1. scandium tin oxide (Sc2SnO5) in P-1: r²SCAN+rVV10 cell volume per atom 11.6 Å^3/atom
2. titanium indium carbide (TiIn2C) in C2: r2SCAN cell volume per atom 18.3 Å^3/atom
3. ZrY2GeSe6 in C2/m: r²SCAN+rVV10 cell volume per atom 26.4 Å^3/atom
4. cobalt molybdenum nitride (Co2Mo5N8) in P2/m: r2SCAN cell volume per atom 10.2 Å^3/atom
5. BaYO4B in C2: r2SCAN cell volume per atom 14.6 Å^3/atom
6. indium tungsten oxide (In2WO3) in R-3: r2SCAN cell volume per atom 16.2 Å^3/atom
7. CrBi2SbS6 in P2_1/m: r²SCAN+rVV10 cell volume per atom 23.5 Å^3/atom
8. ZnAl2SiN4 in Imma: r2SCAN cell volume per atom 10.7 Å^3/atom
9. dysprosium ferrite in R3c: r2SCAN cell volume per atom 11.6 Å^3/atom; vs measured: DyFeO3 (Pnma): volume 11.31 Å³/atom (293 K, diffraction)
10. Ti2MnFe3 intermetallic in R-3m: r2SCAN cell volume per atom 13.5 Å^3/atom
11. barium iridium sulfide (Ba2Ir2S5) in Pca2_1: r2SCAN cell volume per atom 22.9 Å^3/atom
12. ScB3S6 in P2_1/c: r²SCAN+rVV10 cell volume per atom 20.2 Å^3/atom